How well do first-principles methods describe Mn2SiS4 (Pnma)?

Volume: experiment: 20.00 Å³/atom (diffraction) | calculated: DFT (PBEsol) 18.33 Å³/atom